Task: estimate the PBEsol result for TaNbMoP3 in P3m1.
Answer: lattice constant a 3.260 Å, c-axis lattice parameter 9.805 Å, density 8.517 g/cm^3 and average nearest-neighbour interatomic distance 2.482 Å

Q: What does PBEsol give for trigonal Al1 Ca1 H1 Si1 in P3m1 (-3% biaxial strain in the (0001) plane)?
A: The lattice constant a is 3.998 Å, the c-axis lattice parameter is 4.682 Å, the density is 2.464 g/cm^3, the average nearest-neighbour interatomic distance is 2.054 Å, the shortest Al–neighbor distance in the first coordination shell is 1.752 Å and the longest Al–X distance (X = first-shell neighbor) is 1.752 Å.
Measurements on unstrained Al1 Ca1 H1 Si1 (P3m1) find a = 4.133, c = 4.761 Å (powder).

Q: What does PBEsol give for α-diplatinum silicide (-3% biaxial strain in the (001) plane)?
A: The lattice constant a is 3.811 Å, the c-axis lattice parameter is 6.175 Å, the density is 15.49 g/cm^3, the average nearest-neighbour interatomic distance is 2.452 Å, the shortest Pt–neighbor distance in the first coordination shell is 2.452 Å and the longest Pt–X distance (X = first-shell neighbor) is 3.088 Å.
In the lab, unstrained Pt2Si (α, ZrH2 type, I4/mmm) shows a density of 15.196 g/cm³ (at 34 at.% Si, X-ray density). In the lab, unstrained Pt2Si (I4/mmm) shows a = 3.948, c = 5.963 Å (diffraction).

Q: What does PBEsol give for alpha-titanium in P6_3/mmc (at 1.5 GPa)?
A: The lattice constant a is 2.890 Å, the c-axis lattice parameter is 4.568 Å, the density is 4.812 g/cm^3, the average nearest-neighbour interatomic distance is 2.828 Å, the shortest Ti–neighbor distance in the first coordination shell is 2.828 Å and the longest Ti–X distance (X = first-shell neighbor) is 2.890 Å.
Measurements on Ti (P63/mmc) at ambient pressure find a density of 4.5 g/cm³ (298 K). Measurements on Ti (alpha, hcp, P63/mmc) at ambient pressure find a = 2.951 Å (powder, XRD).

Q: What does PBEsol give for RbO3Cl in R3m?
A: The lattice constant a is 6.009 Å, the c-axis lattice parameter is 8.283 Å, the density is 3.249 g/cm^3 and the average nearest-neighbour interatomic distance is 1.807 Å.
In the lab, it shows a = 6.092, c = 8.129 Å (KBrO3 type) and a density of 3.19 g/cm³ (hexagonal).

Task: estimate the r2SCAN result for Li3Sb in Fm-3m (at 4.5 GPa).
Answer: lattice constant a 6.298 Å, density 3.791 g/cm^3, average nearest-neighbour interatomic distance 2.727 Å, shortest Li–neighbor distance in the first coordination shell 2.727 Å, longest Li–X distance (X = first-shell neighbor) 2.727 Å and volume change -10.36 %
Experiment gives Li3Sb (β, Fm-3m) at ambient pressure a density of 3.29 g/cm³. Experiment gives Li3Sb (β, cubic, Fm-3m) at ambient pressure a = 6.56 Å.

Task: estimate the PBEsol result for trigonal Al3 Co1 Cu1 in P3m1.
Answer: lattice constant a 4.040 Å, c-axis lattice parameter 4.894 Å, density 4.883 g/cm^3 and average nearest-neighbour interatomic distance 2.410 Å

Task: estimate the PBEsol result for trigonal Al1 Ba1 H1 Si1 in P3m1 (-2.4% uniaxial strain along [0001]).
Answer: lattice constant a 4.318 Å, c-axis lattice parameter 4.960 Å, density 4.010 g/cm^3, average nearest-neighbour interatomic distance 2.140 Å, shortest Si–neighbor distance in the first coordination shell 2.518 Å and longest Si–X distance (X = first-shell neighbor) 2.518 Å
In experiments on unstrained Al1 Ba1 H1 Si1 (P3m1), a = 4.309 Å (powder).

Task: estimate the PBEsol result for tetragonal Ni1 P4 Si3 in I-42m (-3% biaxial strain in the (001) plane).
Answer: lattice constant a 5.008 Å, c-axis lattice parameter 10.65 Å, density 3.317 g/cm^3, average nearest-neighbour interatomic distance 2.171 Å, shortest Si–neighbor distance in the first coordination shell 2.234 Å and longest Si–X distance (X = first-shell neighbor) 2.254 Å
Measurements on unstrained Ni1 P4 Si3 (I-42m) find a = 5.16, c = 10.35 Å.

Q: What does r2SCAN give for tetragonal C2 Hf1 Si1 in P-4m2 (+2% biaxial strain in the (001) plane)?
A: The lattice constant a is 3.366 Å, the c-axis lattice parameter is 4.706 Å, the density is 7.181 g/cm^3, the average nearest-neighbour interatomic distance is 2.013 Å, the shortest Si–neighbor distance in the first coordination shell is 1.969 Å and the longest Si–X distance (X = first-shell neighbor) is 1.969 Å.

Q: What does r2SCAN give for hcp cadmium metal?
A: The lattice constant a is 2.963 Å, the c-axis lattice parameter is 5.791 Å, the density is 8.479 g/cm^3 and the average nearest-neighbour interatomic distance is 2.963 Å.
In experiments on it, a = 2.979, c = 5.618 Å and the density is 8.65 g/cm³ (hexagonal, 298 K).

Task: estimate the PBEsol result for B20 cobalt monosilicide in P2_13 (at 1.5 GPa).
Answer: lattice constant a 4.377 Å, density 6.891 g/cm^3, average nearest-neighbour interatomic distance 2.293 Å, shortest Co–neighbor distance in the first coordination shell 2.293 Å, longest Co–X distance (X = first-shell neighbor) 2.693 Å and volume change -0.603 %
Experimentally, CoSi (P213) at ambient pressure has a density of 6.582 g/cm³ (X-ray). Experimentally, CoSi (cubic B20, P213) at ambient pressure has a = 4.442 Å (300 K, powder x-ray diffraction).